First-principles data

Q: What does MACE-MPA-0 (machine-learned potential) give for trigonal Cu₅NiRu₄ (space group #156)?
A: The formation energy is 0.17 eV/atom.

Q: What does PBEsol give for tetragonal calcium nickel nitride (CaNiN) (space group #123) (-1.6% axial strain in the [001] direction)?
A: The cell volume per atom is 14.4 Å³ per atom.
Experimentally, unstrained CaNiN (P42/mmc) has a volume of 14.98 Å³/atom (diffraction).

Task: estimate the WC result for tetragonal Cr₂PbSrO₈ (space group #119).
Answer: theoretical minimum direct energy gap 2.754 eV

Task: estimate the r2SCAN result for hexagonal Pd₆ZnTa (space group #187).
Answer: formation energy -0.43 eV/atom